Compound  Space group  Case  measured  Theory  V/N [A^3/atom]
rhombohedral Zn$_{2}$STe  R3m, no. 160  uniaxially strained by -0.5% along [0001]  -  Stillinger-Weber (force field)  24
V2CN  P-6m2  -  -  vdW-DF2  11
cubic strontium dichloride  -  +3% (001) biaxial strain  unstrained SrCl2 (Fm-3m): volume 28.30 Å³/atom (diffraction)  PBE+D3(BJ)  29
ScInN2  R3m  -0.8% biaxial strain in the (0001) plane  -  LDA  14
trigonal InGaP$_{2}$  P3m1, no. 156  uniaxially strained by +3.6% along [0001]  -  LAK  24
cubic gallium monophosphide  -  -  volume 20.24 Å³/atom (diffraction)  SCAN  20
wurtzite boron monophosphide  -  +2.4% (11$\bar{2}$0) biaxial strain  unstrained BP (F-43m): volume 11.68 Å³/atom (diffraction)  MACE-MPA-0+D3(BJ) (machine-learned potential)  12
rhombohedral ScGaN$_{2}$  R3m, no. 160  -  -  PBE  13
γ-TiCu  P4/nmm  at 6 GPa  TiCu (P4/nmm) at ambient pressure: volume 14.22 Å³/atom (diffraction)  PBEsol  13
beta-mercury(II) sulfide  -  -  volume 25.05 Å³/atom (diffraction)  Stillinger-Weber (force field)  25
cubic Li$_{4}$Zn$_{4}$As$_{3}$P  P$\bar{4}$3m, no. 215  -  -  PBEsol  17
Ru3Ir  P-6m2  -  -  MACE-MPA-0 (machine-learned potential)  14